Simulation summary

In2BiAs (P-4m2) / HSE06 / mean atomic volume: 33.2 Å^3/atom
Be3HgSe4 (P-43m) / r²SCAN / mean atomic volume: 20.0 Å^3/atom
Ti2Sn3S4Se6 (P3m1) / rev-vdW-DF2 / mean atomic volume: 23.3 Å^3/atom
TiW3S6Se2 (R-3m) / r²SCAN / mean atomic volume: 18.9 Å^3/atom
Li3ZnSc8Ni4 (I4/mmm) / PBEsol / mean atomic volume: 17.4 Å^3/atom
GeH2ClI (Pna21), 6 GPa / r2SCAN+D3(BJ) / mean atomic volume: 17.6 Å^3/atom
C7H3IN4 (P21) / PET-OMAD-S+D3(BJ) (machine-learned potential) / mean atomic volume: 12.2 Å^3/atom [observed: volume 13.22 Å³/atom (100 K, diffraction)]
Sc2InSe (R3m) / r²SCAN / mean atomic volume: 22.6 Å^3/atom
LuTe (P-6m2) / r²SCAN / mean atomic volume: 27.6 Å^3/atom [observed: LuTe (Fm-3m): volume 26.48 Å³/atom (diffraction)]
LaIrSi (P213), 0.5 GPa / PBEsol / mean atomic volume: 21.4 Å^3/atom [observed: LaIrSi (P213) at ambient pressure: volume 21.47 Å³/atom (diffraction)]
NiCu6Zn (P4/mmm), under biaxial strain of +1.5% in the (001) plane / SevenNet-0 (machine-learned potential) / mean atomic volume: 12.0 Å^3/atom
Ta2Co3NiSi6 (R3m) / MACE-MPA-0 (machine-learned potential) / mean atomic volume: 14.1 Å^3/atom
Na3GaI4 (I4/mmm) / r²SCAN / mean atomic volume: 34.2 Å^3/atom
SrCdF4 (I41/a) / PBEsol / mean atomic volume: 14.6 Å^3/atom
Al5Sb3Se3 (Pmm2), uniaxially strained by +0.8% along [010] / HSE06 / mean atomic volume: 28.5 Å^3/atom
LiAgHgTaTe4 (P222) / PBEsol / mean atomic volume: 36.5 Å^3/atom
InBi (P4/nmm), +1.5% biaxial strain in the (100) plane / MACE-MPA-0 (machine-learned potential) / mean atomic volume: 32.3 Å^3/atom [observed: unstrained InBi (P4/nmm): volume 29.88 Å³/atom (diffraction)]
SrCuSF (P4/nmm), uniaxially strained by -3.6% along [001] / HSE06 / mean atomic volume: 16.8 Å^3/atom [observed: unstrained SrCuSF (P4/nmm): volume 16.94 Å³/atom (diffraction)]
ScPt6Ag (P4/mmm) / HSE06 / mean atomic volume: 15.6 Å^3/atom
Sr2Zn3Al5 (P-4m2), under biaxial strain of -3% in the (110) plane / PET-OMAD-S (machine-learned potential) / mean atomic volume: 19.8 Å^3/atom
KNbSe2 (P63/mmc) / revPBE0 / mean atomic volume: 22.9 Å^3/atom [observed: volume 22.34 Å³/atom (diffraction)]
AlGa3O6 (R3), under biaxial strain of +2% in the (0001) plane / r²SCAN / mean atomic volume: 9.6 Å^3/atom
K2CaH4 (I4/mmm) / LDA / mean atomic volume: 18.0 Å^3/atom
Ca4LiSn2 (R-3m) / PBEsol / mean atomic volume: 29.8 Å^3/atom
YAl (Cmcm) / SevenNet-0 (machine-learned potential) / mean atomic volume: 24.2 Å^3/atom
Np2Te5 (P42/nmc), uniaxially strained by +1% along [110] / r²SCAN / mean atomic volume: 30.1 Å^3/atom
CrMn2Co (Fm-3m) / PBEsol (remark: doubtful) / mean atomic volume: 11.2 Å^3/atom
Y3NiZn2Al3 (P-62m), uniaxially strained by -1% along [0001] / PBEsol / mean atomic volume: 18.9 Å^3/atom
LuTaN2O (P21/c) / PBEsol / mean atomic volume: 12.2 Å^3/atom
ZnSc2Zr (P4/mmm) / BEEF-vdW / mean atomic volume: 21.3 Å^3/atom
MnFe2Ni (P4/mmm), under biaxial strain of +1.6% in the (001) plane / r²SCAN (remark: doubtful) / mean atomic volume: 12.3 Å^3/atom
CaAuCd3 (I4mm) / HSE12+SOC / mean atomic volume: 24.3 Å^3/atom